Simulation summary

With r2SCAN+rVV10, we obtain for Sr5Ti2N6 (space group C2/c) a shear modulus of 31 GPa and a Young's modulus of 82 GPa.

With DFT-r2SCAN, we obtain for BiO(PO4) (space group P212121) a lattice thermal conductivity in its best direction at 300 K by the Boltzmann equation in r2SCAN of 4.88 W/(m K).

With Boltzmann equation in r2SCAN, we obtain for Al2Se3 (space group Cc) a share of the lattice thermal conductivity that is tunnelling between modes at 300 K by the Boltzmann equation in r2SCAN of 1.59 %, a ratio of the best direction's lattice thermal conductivity to the worst's at 300 K by the Boltzmann equation in r2SCAN of 1.65, a lattice thermal conductivity in its worst direction at 300 K by the Boltzmann equation in r2SCAN of 4.20 W/(m K), a mean width of the phonons, as a share of their frequency, at 300 K by the Boltzmann equation in r2SCAN of 0.95 %, a mean lattice thermal conductivity at 300 K by the Boltzmann equation in r2SCAN of 5.19 W/(m K) and a mean lattice thermal conductivity in r2SCAN at 300 K in grains of 20 nm of 1.64 W/(m K).

With Boltzmann equation in PET-MAD, on a structure that the potential relaxed and DFT didn't, we obtain for ordered Hg$_{0.5}$Cd$_{0.5}$Te (space group R3m) (temperature: 300) a mean lattice thermal conductivity at 300 K by the Boltzmann equation in a learned potential of 1.47 W/(m K), a lattice thermal conductivity in its best direction at 300 K by the Boltzmann equation in a learned potential of 1.48 W/(m K), a lattice thermal conductivity in its worst direction at 300 K by the Boltzmann equation in a learned potential of 1.46 W/(m K), a ratio of the best direction's lattice thermal conductivity to the worst's at 300 K by the Boltzmann equation in a learned potential of 1.02, a mean lattice thermal conductivity with one isotope of each element at 300 K by the Boltzmann equation in a learned potential of 1.48 W/(m K) and a mean width of the phonons, as a share of their frequency, at 300 K by the Boltzmann equation in a learned potential of 4.81 %.

With DFT-r2SCAN, we obtain for Cu2MnAlSe4(110) (space group I-4) a surface energy of 0.49 J/m2.

With DFT-r2SCAN, we obtain for the (110) facet of brownmillerite Ca$_{2}$Al$_{2}$O$_{5}$ (remark: may be polar) a surface energy of 2.32 J/m2.

With r2SCAN, with independent particles, we obtain for Ho2Ta2C3 (space group C2/m) a film's extinction coefficient k at 193 nm of 1.69, a film's refractive index n at 193 nm of 2.03 and a thickness for an optical density of 3 at 193 nm of 63 nm.

Calculations on HfTi$_{2}$C$_{3}$ (space group P$\bar{3}$m1) (spin-orbit: if heavy) with the Boltzmann equation for a metal (on r2SCAN's electron-phonon coupling, with PBEsol's spin-orbit correction) yield a phonon-limited resistivity at 300 K of 14.01 μΩ cm, a phonon-limited resistivity at 300 K along the best direction in r2SCAN, with any correction for spin-orbit coupling of 13.55 μΩ cm, a ratio of the highest to the lowest resistivity by direction in r2SCAN, with any correction for spin-orbit coupling of 1.05, a mean free path of electrons at 300 K in r2SCAN, with any correction for spin-orbit coupling of 20.9 nm, a Drude lifetime of the electrons at 300 K in r2SCAN, with any correction for spin-orbit coupling of 25.8 fs and a resistivity at 300 K of a square wire 8 nm wide in r2SCAN, with any correction for spin-orbit coupling of 45.5 μΩ cm.

With DFT-r2SCAN, we obtain for Ba$_{3}$Pt$_{7}$B$_{2}$ (space group R$\bar{3}$m) a density of 13.44 g/cm³, an energy above competing phases of -7 meV/atom, a cohesive energy of 5.61 eV/atom and a states at Fermi level of 0.21 per eV per atom.

With DFT-r2SCAN, we obtain for the (0001) facet of LaGa$_{2}$H$_{2}$ (space group P$\bar{3}$m1) a surface energy of 0.59 J/m2.

With a symmetry test for piezoelectricity, we obtain for K$_{2}$TlGdI$_{6}$ (space group P2$_{1}$/c) a largest coupling of a longitudinal thickness vibration of 0.0 %, a largest longitudinal piezoelectric strain coefficient of 0.0 pC/N, a size of the longitudinal piezoelectric coefficient d along c of 0.0 pC/N, a largest longitudinal piezoelectric stress coefficient of 0.00 C/m², a largest transverse coefficient e31,f of a clamped film of 0.00 C/m² and a largest longitudinal piezoelectric voltage coefficient of 0.0 mV m/N.

With DFT-r2SCAN, we obtain for PbZrO$_{3}$ (space group Amm2) an energy of formation of -2.71 eV/atom.

Measurements on HgSO4 (Pmn21) find a formation enthalpy of -707.4 kJ/mol (powder, standard thermochemical table). With r2SCAN+D4, we obtain for HgSO$_{4}$ (space group Pmn2$_{1}$) an energy of formation of -1.17 eV/atom.

Calculations on chalcopyrite AgAlS$_{2}$ (temperature: 300) with Boltzmann equation in the hybrid HSE06 yield a mean lattice thermal conductivity in HSE06 at 300 K of 1.43 W/(m K), a lattice thermal conductivity in its worst direction at 300 K by the Boltzmann equation in HSE06 of 1.34 W/(m K), a ratio of the best direction's lattice thermal conductivity to the worst's at 300 K by the Boltzmann equation in HSE06 of 1.10, a mean width of the phonons, as a share of their frequency, at 300 K by the Boltzmann equation in HSE06 of 4.20 % and a share of the lattice thermal conductivity that is tunnelling between modes at 300 K by the Boltzmann equation in HSE06 of 11.79 %.

With optB88-vdW, we obtain for Sc2TaCo3 (space group Cmmm) a volume of 14.8 Å³/atom.

Calculations on NbFeGe (space group P$\bar{6}$2m) with r2SCAN+DMFT at 600 K with a fixed double counting, paramagnetic, with an assumed rate for phonons yield a resistivity at 600 K by DMFT of 180 μΩ cm.